Simulation summary

According to HSE06, La2Na2PaSe6 (space group No. 12) has a computed minimum direct band gap of 2.06 eV.

At the GW (G0W0 from r2SCAN) level, ZnAs2O4 (space group P21/c) shows a computed minimum direct band gap of 5.93 eV, a quasiparticle residue at the top of the valence band of 0.78, a quasiparticle weight at the conduction band minimum of 0.82, a computed E_g (with SOC) of 5.78 eV and a computed lowest direct bandgap including spin-orbit interaction of 5.92 eV.

According to HSE06, O6Pu2Th (space group No. 164) has a computed minimum direct band gap of 2.96 eV.

At the r2SCAN level, BiBrCaO2 (space group No. 11) shows a computed minimum direct band gap of 4.26 eV and a computed E_g (with SOC) of 3.58 eV.

At the GW (G0W0 from r2SCAN) level, B4ErMo (space group No. 55) (remark: 4f levels left out) shows a computed minimum direct band gap of 0.54 eV, a quasiparticle residue at the top of the valence band of 0.75 and a quasiparticle weight at the conduction band minimum of 0.77.

According to HSE06, sodium beryllate (space group No. 14) has a computed minimum direct band gap of 4.54 eV and a computed E_g (with SOC) of 4.48 eV.

At the HSE06 level, Ba3P2S8 (space group R-3m) shows a computed minimum direct band gap of 2.70 eV and a computed E_g (with SOC) of 2.68 eV.

According to HSE06, Rb2ZnBiH (space group P21/m) has a computed minimum direct band gap of 1.72 eV, a computed E_g (with SOC) of 1.44 eV and a computed lowest direct bandgap including spin-orbit interaction of 1.44 eV.

According to HSE06, Cr2O9P2Zn (space group No. 62) has a computed minimum direct band gap of 3.94 eV.

At the r2SCAN+rVV10 level, C20H14ClFeNO2 (space group No. 2) shows a computed minimum direct band gap of 1.47 eV.

According to r2SCAN+U, CrF8Li5 (space group No. 65) has a computed minimum direct band gap of 4.32 eV.

At the HSE06 level, C12H15Cl2NO2S (space group No. 9) shows a computed minimum direct band gap of 4.83 eV and a computed E_g (with SOC) of 4.82 eV.

According to HSE06, Al3NO3 (space group No. 62) has a computed minimum direct band gap of 5.89 eV and a computed E_g (with SOC) of 5.89 eV.

According to HSE06, strontium tantalum oxynitride (space group No. 7) has a computed minimum direct band gap of 2.66 eV, a computed E_g (with SOC) of 2.61 eV and a computed lowest direct bandgap including spin-orbit interaction of 2.61 eV. Measurements on SrTaO2N (alloy, I4/mcm) find a band gap of 2.11 eV. Measurements on SrTaO2N (tetragonal perovskite, I4/mcm) find a band gap of 2.1 eV (powder, diffuse reflectance).

At the r2SCAN+U level, Cs2UBr2Cl4 (space group I4/mmm) shows a computed minimum direct band gap of 1.81 eV and a computed E_g (with SOC) of 1.69 eV.

According to HSE06, C15H12AgF3N4O3S (space group P-1) has a computed minimum direct band gap of 4.01 eV and a computed E_g (with SOC) of 3.96 eV.

According to r2SCAN+rVV10, P4Pr3Rb3S16 (space group No. 2) (remark: 4f levels left out) has a computed minimum direct band gap of 2.59 eV.

At the HSE06 level, K2Mg3F8 (space group C2/m) shows a computed minimum direct band gap of 8.84 eV and a computed E_g (with SOC) of 8.71 eV.

At the r2SCAN level, rubidium hexafluoridobromate(V) (space group No. 148) shows a computed minimum direct band gap of 4.32 eV.

According to r2SCAN+rVV10, ordered Cs1.5Rb0.5CdCl4 (space group No. 164) has a computed minimum direct band gap of 4.71 eV.

According to HSE06, AcMnO6Tl2 (space group No. 1) has a computed minimum direct band gap of 1.65 eV and a computed E_g (with SOC) of 1.59 eV.

At the r2SCAN level, Li4CdO3 (space group R-3m) shows a computed minimum direct band gap of 3.24 eV.

According to HSE06, Li3LuBr6 (space group C2) has a computed minimum direct band gap of 5.77 eV, a computed E_g (with SOC) of 5.51 eV and a computed lowest direct bandgap including spin-orbit interaction of 5.72 eV.

According to HSE06, Ag3BiSe3 (space group No. 161) has a computed minimum direct band gap of 1.66 eV, a computed E_g (with SOC) of 0.70 eV and a computed lowest direct bandgap including spin-orbit interaction of 1.18 eV.